First-principles data

* kamiokite (Fe₂Mo₃O₈): AM05 volume per atom 10.8 Å³ per atom [experiment: volume = 11.16 Å³/atom (diffraction)]